DFT results

ferroelectric orthorhombic HfO$_2$; r²SCAN; unit-cell edge length a: 5.247 Å; cell parameter along the b axis: 5.030 Å; lattice constant c: 5.059 Å; density: 10.47 g/cm^3; mean nearest-neighbor separation: 2.060 Å; minimum first-shell distance around O: 2.032 Å; vs lab value: HfO2 (tetragonal, P42/nmc): density 10.01 g/cm³ (high-temperature phase)
rhombohedral ZnCN$_2$ (R$\bar{3}$m); PBEsol; calculated energy gap: 1.99 eV; vs lab value: ZnCN2 (I-42d): band gap 4.32 eV (indirect gap)
Cd2Zn3S2Se3 (Imm2), +1% biaxial strain in the (001) plane; r²SCAN; energy relative to the unstrained structure: 0.956 meV/atom; average in-plane stress (σ$_{xx}$ + σ$_{yy}$)/2 (tensile > 0): 0.642 GPa
tetragonal HfTe (I4$_1$md); PET-OMat-S (machine-learned potential); V/N: 23.6 Å3/atom
tetragonal Ni$_2$As (P4/nmm); HSE06; calculated energy gap: 0.00 eV
cubic ScZrW$_4$ (F$\bar{4}$3m), -0.75% biaxial strain in the (111) plane; r²SCAN; density of electronic states g(E) within roughly 0.2 eV on either side of the Fermi level: 0.654 states/eV per atom; energy relative to the unstrained structure: 2.266 meV/atom; average in-plane stress (σ$_{xx}$ + σ$_{yy}$)/2 (tensile > 0): -2.720 GPa
KIrS2 (P-3m1); PBEsol; conduction-band effective mass: 0.43 m₀
cubic W$_3$Ru (Pm$\bar{3}$n), on the lattice of Ta3Ru; TPSS; density of electronic states g(E) within roughly 0.2 eV on either side of the Fermi level: 1.204 states/eV per atom
tetragonal LiCo$_2$GaO$_4$ (I$\bar{4}$2m); SCAN+rVV10; highest spin moment of any atom: 2.555 μ_B
tetragonal Zr$_4$NiCo (I422); EAM (force field); V/N: 18.0 Å3/atom
HgIn2Se4 (I-4); HSE06; calculated energy gap: 1.42 eV; vs lab value: band gap 1.45 eV
monoclinic Ba$_2$CuNiO$_4$ (C2/m), -3% biaxial strain in the (001) plane; PBEsol+SOC; magnetization M: 0.12 μB per atom